Computed values

Q: What does HSE06 give for Tb$_2$NBr$_3$ in C2/m (remark: 4f levels left out)?
A: The theoretical bandgap is 2.71 eV.

Task: estimate the HSE06 result for TlBa$_4$InTa$_2$O$_{12}$ in I4$_1$/a.
Answer: theoretical bandgap 4.28 eV

Task: estimate the HSE06+D3 result for Mg$_4$As$_2$Te in I-4m2.
Answer: theoretical bandgap 2.32 eV

Task: estimate the HSE06 result for InGa3Sb3As in P63mc.
Answer: theoretical bandgap 0.33 eV

Task: estimate the HSE06 result for HfTe$_3$O$_8$ in Ia-3.
Answer: theoretical bandgap 5.26 eV

Task: estimate the HSE06 result for LaAgO$_2$ in R-3m.
Answer: theoretical bandgap 4.23 eV

Task: estimate the r²SCAN+rVV10 result for Ga$_2$Ge$_2$AsTe in R3m.
Answer: theoretical bandgap 0.38 eV

Task: estimate the HSE06 result for SrTa2O6 in Pbcn.
Answer: theoretical bandgap 6.01 eV
Experimentally, SrTa2O6 (Pnma) has a band gap of 4.4 eV (powder, diffuse-reflection absorption spectroscopy).

Q: What does HSE06 give for terbium disulfide in P2$_1$/c (remark: 4f levels left out)?
A: The theoretical bandgap is 1.04 eV.

Task: estimate the HSE06+D3 result for BaMo2O5F4 in P21.
Answer: theoretical bandgap 3.77 eV

Q: What does HSE06 give for silver tetrachloroaluminate in Cmmm?
A: The theoretical bandgap is 3.48 eV.

Task: estimate the HSE06 result for Mg3SeS2 in Cmcm.
Answer: theoretical bandgap 4.07 eV

Task: estimate the QSGW result for TlYSe2 in P63/mmc.
Answer: theoretical bandgap 2.47 eV

Task: estimate the HSE06 result for MgPtAu$_4$Sc$_2$O$_8$ in C2/m.
Answer: theoretical bandgap 1.78 eV

Task: estimate the r²SCAN result for Zr$_4$PdCuGe$_4$P$_2$S$_2$ in P-4m2.
Answer: theoretical bandgap 0.00 eV

Q: What does r²SCAN give for MgAl$_3$SnN$_5$ in I-4?
A: The theoretical bandgap is 1.82 eV.

Q: What does HSE06 give for ferroelectric perovskite cadmium titanate in Pna2$_1$?
A: The theoretical bandgap is 3.98 eV.
In the lab, CdTiO3 (phase not stated) shows a band gap of 2.8 eV.

Task: estimate the HSE06 result for Th13O14Te12 in I4/mmm.
Answer: theoretical bandgap 0.91 eV

Q: What does HSE06 give for Cs$_5$Cd$_4$As$_2$Te$_2$I$_3$ in Pmmm?
A: The theoretical bandgap is 1.87 eV.

Task: estimate the PBEsol result for YbAl3 in Pm-3m.
Answer: theoretical bandgap 0.00 eV
In the lab, it shows a band gap of 0 eV (a metal, no gap).

Task: estimate the HSE06 result for Si$_9$O$_2$N$_6$ in P2$_1$.
Answer: theoretical bandgap 2.20 eV

Q: What does HSE06 give for Cu3Ta7O19 in P63/m?
A: The theoretical bandgap is 2.45 eV.

Q: What does HSE06 give for (H$_3$O)$_6$Sn$_2$SbCl$_{18}$·24H$_2$O in P-1?
A: The theoretical bandgap is 1.01 eV.

Q: What does HSE06 give for MgZnSiO$_4$ in Pnma?
A: The theoretical bandgap is 5.24 eV.

Task: estimate the HSE06 result for Hg4SeS3 in P-43m.
Answer: theoretical bandgap 0.19 eV

Q: What does r²SCAN give for Sc2Ni6B in Fm-3m?
A: The theoretical bandgap is 0.00 eV.

Task: estimate the r²SCAN+rVV10 result for TbBiTe in P4/nmm (remark: 4f levels left out).
Answer: theoretical bandgap 0.00 eV

Q: What does DD-r²SCANH with spin-orbit coupling give for InAl$_2$Sb$_3$ in Cmc2$_1$?
A: The theoretical bandgap is 1.18 eV.

Q: What does r²SCAN give for YBi$_{15}$O$_{24}$ in Pm?
A: The theoretical bandgap is 1.97 eV.

Task: estimate the HSE06 result for YScOSe2 in Pnma.
Answer: theoretical bandgap 2.16 eV

Q: What does HSE06 give for Sc$_3$AlO$_6$ in R-3?
A: The theoretical bandgap is 6.29 eV.

Q: What does HSE06 give for Li$_6$CdTe$_4$ in Fd-3m?
A: The theoretical bandgap is 0.00 eV.